With r2SCAN+rVV10, we obtain for Sc5S6 (C2/m) a calculated E_gap of 0.00 eV.
Calculations on PdPtTeO6 (P312) with DFT (r2SCAN) yield an E_hull (compound itself excluded from the hull) of 17 meV atom⁻¹.
With HSEsol, we obtain for In2SnCl6 (indium tin chloride) (Fm-3m) a net magnetic moment μ of 0.00 μB/atom.
As measured, NaPb3 (Pm-3m) has a volume of 28.93 Å³/atom (diffraction). Calculations on NaPb3 (Pm-3m) with DFT (PBE) yield a volume of 30.4 Å³/atom.
With a learned potential, quasi-harmonic to first order, on a structure that the potential relaxed and DFT didn't, we obtain for B2SeS (R-3m) an αc (300 K, MLIP) of 6.9 10⁻⁶/K.
Calculations on VBrF2 (I41/amd) with r2SCAN+U+rVV10 yield a calculated E_gap of 1.16 eV.
Calculations on ZrCoB4 (zirconium cobalt boride) (Cmmm) (nonmagnetic calculation) with DFT (r2SCAN) yield a modulus of rigidity (G) of 185 GPa and a Young's modulus of 450 GPa.
When CrF2 (P21/c) is measured, the volume is 12.96 Å³/atom (diffraction). Calculations on CrF2 (Pbca) with r2SCAN+U yield a volume of 12.3 Å³/atom.
Calculations on NaNbOBr4 (P1) with r2SCAN+rVV10 yield a net magnetic moment μ of 0.00 μB/atom.
Experiment gives HBO2 (phase not stated) a density of 2.486 g/cm³. Calculations on metaboric acid (Cc) with DFT (r2SCAN) yield a ρ of 2.64 g/cm3, an E_hull (compound itself excluded from the hull) of 63 meV atom⁻¹ and a cohesive energy (E_coh) of 5.50 eV per atom.
With DFT (r2SCAN), we obtain for NpPd2Ge2 (neptunium palladium germanide) (P21/m) a volume of 18.9 Å³/atom.
With r2SCAN+rVV10, we obtain for Tl4CaO3 (thallium calcium oxide) (P3m1) a volume of 20.3 Å³/atom.
With r2SCAN+D4, we obtain for N3S4Cl (Cmcm) a volume of 21.7 Å³/atom.
Calculations on Mg2BN2Cl (C2/c) with DFT (r2SCAN) yield an enthalpy of formation of -1.38 eV per atom.
Calculations on LaTiO3 (R-3c) with r2SCAN+U yield an enthalpy of formation of -3.56 eV per atom.
With r2SCAN+rVV10 with independent particles and HSE06's gap, where absorption reaches 1 per μm, we obtain for KScSe2 (potassium scandium selenide) (R-3m) (gap: HSE06, wavelength: 589, thickness: 500) (remark: by direct transitions alone, 0.82 eV above the indirect gap) a threshold energy hν for an absorption coefficient of 1 per micron of 3.10 eV.